Relaxed structures from a DFT study of interstitial K in C (Fd-3m)

They can include metastable forms and reference structures, such as a clean host or a free molecule. Learned potentials proposed many of the starting structures, and made any amorphous part.

A periodic cell (C128K, charge -2, net moment 1 μB), relaxed in r2SCAN with forces of up to 0.35 eV/Å left:
129
Lattice="7.1195 -7.1195 0 7.1195 0 7.1195 0 -7.1195 7.1195" pbc="T T T"
C 7.297 -6.92 0.571
C 4.89 -4.011 1.327
C 3.091 -2.218 1.322
C 1.255 -0.499 1.348
C 6.545 -5.878 1.421
C 7.533 -8.475 2.241
C 3.99 -4.896 2.207
C 2.195 -3.105 2.2
C 5.707 -6.701 2.26
C 6.643 -7.575 3.137
C 4.862 -5.796 3.119
C 3.098 -3.997 3.065
C 1.297 -2.22 3.094
C 4.878 -2.235 3.106
C 3.088 -0.464 3.131
C 8.4 -5.789 3.154
C 6.618 -4.029 3.158
C 7.5 -10.198 3.931
C 2.204 -4.885 3.902
C 5.762 -8.457 4.035
C 9.312 -8.457 3.997
C 4.008 -6.694 3.962
C 7.54 -6.687 4.032
C 5.724 -4.893 4.036
C 3.976 -3.118 3.985
C 1.234 -3.921 4.718
C 3.171 -5.843 4.756
C 6.652 -9.338 4.893
C 4.874 -7.565 4.905
C 8.427 -7.562 4.896
C 6.638 -5.786 4.913
C 10.209 -5.781 4.902
C 4.838 -4.016 4.9
C 8.423 -4.003 4.908
C 3.076 -2.232 4.861
C 6.631 -2.238 4.91
C 4.86 -0.462 4.909
C 7.554 -11.971 5.648
C 9.233 -10.222 5.612
C 2.257 -6.67 5.673
C 3.956 -4.951 5.69
C 5.786 -10.244 5.807
C 11.071 -8.482 5.795
C 3.981 -8.447 5.809
C 7.539 -8.431 5.769
C 5.749 -6.668 5.803
C 9.318 -6.669 5.785
C 7.526 -4.893 5.796
C 5.714 -3.134 5.807
C 1.698 -5.417 6.016
C 2.721 -4.347 6.254
C 8.432 -9.299 6.607
C 6.707 -11.145 6.692
C 4.889 -9.348 6.687
C 6.651 -7.562 6.679
C 10.213 -7.55 6.674
C 3.085 -7.543 6.69
C 4.841 -5.776 6.681
C 8.425 -5.782 6.676
C 12.001 -5.789 6.681
C 6.629 -4.008 6.684
C 10.213 -4.004 6.679
C 4.797 -2.28 6.713
C 8.418 -2.225 6.678
C 6.577 -0.518 6.699
C 9.959 -10.958 7.537
C 7.609 -10.177 7.549
C 5.78 -12.042 7.582
C 3.988 -10.235 7.566
C 5.787 -8.472 7.58
C 12.808 -8.515 7.567
C 2.18 -8.448 7.561
C 9.35 -8.415 7.567
C 4 -6.677 7.604
C 7.534 -6.671 7.567
C 11.105 -6.674 7.567
C 5.735 -4.883 7.578
C 9.317 -4.894 7.562
C 7.522 -3.117 7.566
C 11.107 -10.181 7.769
K 8.497 -12.514 7.855
C 8.843 -10.617 8.253
C 10.214 -5.783 8.445
C 8.423 -4.003 8.443
C 6.688 -9.358 8.46
C 4.898 -7.59 8.455
C 8.434 -7.558 8.45
C 11.976 -7.569 8.481
C 6.638 -5.786 8.453
C 4.904 -3.997 8.532
C 6.63 -2.243 8.467
C 10.294 -9.197 8.581
C 3.269 -5.873 8.595
C 5.776 -10.249 9.348
C 3.985 -8.463 9.344
C 9.322 -6.674 9.336
C 7.527 -4.894 9.33
C 9.351 -13.82 9.389
C 11.144 -12.036 9.408
C 12.888 -10.243 9.376
C 9.39 -10.079 9.439
C 7.55 -8.453 9.357
C 11.132 -8.386 9.408
C 5.764 -6.681 9.358
C 7.384 -12.109 9.507
C 6.655 -7.569 10.238
C 8.425 -5.788 10.201
C 6.639 -4.001 10.228
C 10.218 -11.108 10.27
C 8.431 -9.315 10.281
C 12.003 -9.334 10.271
C 10.219 -7.55 10.251
C 4.898 -5.786 10.284
C 11.099 -13.805 11.145
C 9.308 -12.006 11.136
C 12.892 -12.026 11.148
C 7.525 -10.241 11.142
C 5.753 -8.463 11.13
C 7.54 -6.679 11.12
C 11.11 -10.232 11.159
C 9.312 -8.439 11.156
C 12.008 -11.128 12.039
C 10.212 -9.337 12.04
C 8.425 -7.557 12.022
C 6.659 -5.797 12.013
C 12.873 -13.817 12.916
C 11.105 -12.018 12.915
C 9.312 -10.233 12.916
C 7.514 -8.462 12.918
